Calculated properties

WTeS/PtTeSe vdW heterojunction by r2SCAN+rVV10 with HSE06 band edges → conduction-band edge of WTeS above that of PtTeSe 0.144 eV
P-6m2 GaSe(0001) on Cmc21 K2Se3(110) by r2SCAN+rVV10 → ideal work of separation 0.212 J m⁻², shortest nearest-neighbour distance across the interface 3.29 angstrom, interfacial dipole energy 0.218 eV
Cmmm Ta5B6(111) on P63/mmc SrCuAs(10-10) by r2SCAN+rVV10 with HSE06 band edges (remark: this method failed a lab check: a barrier's change between two metals on one substrate) → barrier height Φ_Bn 0.599 eV, barrier height Φ_Bp -0.0745 eV
In(101)/orthorhombic perovskite-structured SrSnO3(001) by r2SCAN+rVV10 with HSE06 band edges → barrier height Φ_Bn 0.359 eV
Sn3Pt on amorphous Al2O3 by r2SCAN with HSE06 band edges (remark: a learned potential made the glass; doubtful) → barrier height Φ_Bp 4.07 eV
Cu2O(111) with a TcP3(100) overlayer by r2SCAN+rVV10 with HSE06 band edges → valence-band edge of TcP3 above that of Cu2O 0.298 eV, conduction-band edge of TcP3 above that of Cu2O -0.704 eV
pyrochlore yttrium dititanate (Fd-3m, no. 227) by r2SCAN meta-GGA → compression modulus 204 GPa [experiment: bulk modulus = 170.7 GPa (single crystal, resonant ultrasound spectroscopy)]
PbHfO3/SrZrO3, strained to PbHfO3 (001) by a dielectric-dependent hybrid+SOC → valence-band edge of PbHfO3 above that of SrZrO3 1.22 eV, calculated band gap E_g of PbHfO3 3.48 eV, calculated band gap E_g of SrZrO3 5.93 eV
Mo/CdSe(0001) Schottky junction by r2SCAN meta-GGA → interface energy per unit area 1.17 J m⁻²
monoclinic Ga2O3(100) with a LiBr(100) overlayer by r2SCAN+rVV10 with HSE06 band edges → valence-band edge of LiBr above that of Ga2O3 1.09 eV, conduction-band edge of LiBr above that of Ga2O3 3.06 eV
Zn0.375Hg0.625Se/CdSe0.4375S0.5625, strained to GaSb (001) by HSE06+SOC → conduction-band edge of CdSe0.4375S0.5625 above that of Zn0.375Hg0.625Se 0.668 eV, valence-band edge of Zn0.375Hg0.625Se above that of CdSe0.4375S0.5625 0.547 eV, calculated band gap E_g of Zn0.375Hg0.625Se 0.419 eV, calculated band gap E_g of CdSe0.4375S0.5625 1.63 eV
Nb3Pt(110)/KZnF3(110) by r2SCAN+rVV10 → shortest nearest-neighbour distance across the interface 2.07 angstrom, interfacial dipole energy -0.663 eV
GaN channel with an amorphous Hf0.8Mg0.2O1.8 dielectric by r2SCAN with hybrid band edges (remark: a learned potential made the glass) → valence band offset (VBO, barrier for holes) 1.06 eV
Pb3O4(100)/InP(110) by r2SCAN+rVV10 → ideal work of separation 1.37 J m⁻², shortest nearest-neighbour distance across the interface 1.57 angstrom, interfacial dipole energy 0.238 eV
LiCoO2(0001)/SrGeTeO6(0001) by r2SCAN+rVV10 → ideal work of separation 1.83 J m⁻², shortest nearest-neighbour distance across the interface 1.98 angstrom, interfacial dipole energy 1.40 eV
Zr3Si2/Ge(110) Schottky junction by r2SCAN meta-GGA → interface energy per unit area 0.627 J m⁻²
Pnma SnS(100) on Fm-3m CaF2(111) by r2SCAN+rVV10 with HSE06 band edges → valence-band edge of SnS above that of CaF2 5.08 eV, conduction-band edge of SnS above that of CaF2 -3.18 eV
Pnma SrHfO3(001) on F-43m GaAs(110) by r2SCAN+rVV10 → ideal work of separation 1.29 J m⁻², shortest nearest-neighbour distance across the interface 1.93 angstrom, interfacial dipole energy -1.46 eV
Ta(100)/BaTe(100) by r2SCAN+rVV10 with HSE06 band edges (remark: this method failed a lab check: a barrier's change between two metals on one substrate) → barrier height Φ_Bn 0.116 eV, barrier height Φ_Bp 1.93 eV
GaAs(110) with a Cu3NbSe4(110) overlayer by r2SCAN+rVV10 with HSE06 band edges → valence-band edge of Cu3NbSe4 above that of GaAs -0.393 eV, conduction-band edge of Cu3NbSe4 above that of GaAs 0.450 eV
Pnma YCuS2(100) on F-43m CdTe(100) by r2SCAN+rVV10 → ideal work of separation 0.617 J m⁻², shortest nearest-neighbour distance across the interface 2.60 angstrom, interfacial dipole energy -0.627 eV
YOF(0001) with a BAs(110) overlayer by r2SCAN+rVV10 with HSE06 band edges → valence-band edge of BAs above that of YOF 3.83 eV, conduction-band edge of BAs above that of YOF -1.07 eV
Si3Ge(210) [diamond structure (310)] with a BeO(10-10) overlayer by r2SCAN+rVV10 with HSE06 band edges → valence-band edge of BeO above that of Si3Ge -3.77 eV, conduction-band edge of BeO above that of Si3Ge 5.00 eV
Nb/InAs(001) Schottky junction by r2SCAN with HSE06 band edges (remark: this method failed a lab check: a barrier's change between two contacts on one III–V crystal; this method failed a lab check: a barrier's change between two nitrides or other such compounds on Si or Ge) → barrier height Φ_Bn -0.390 eV, barrier height Φ_Bp 0.639 eV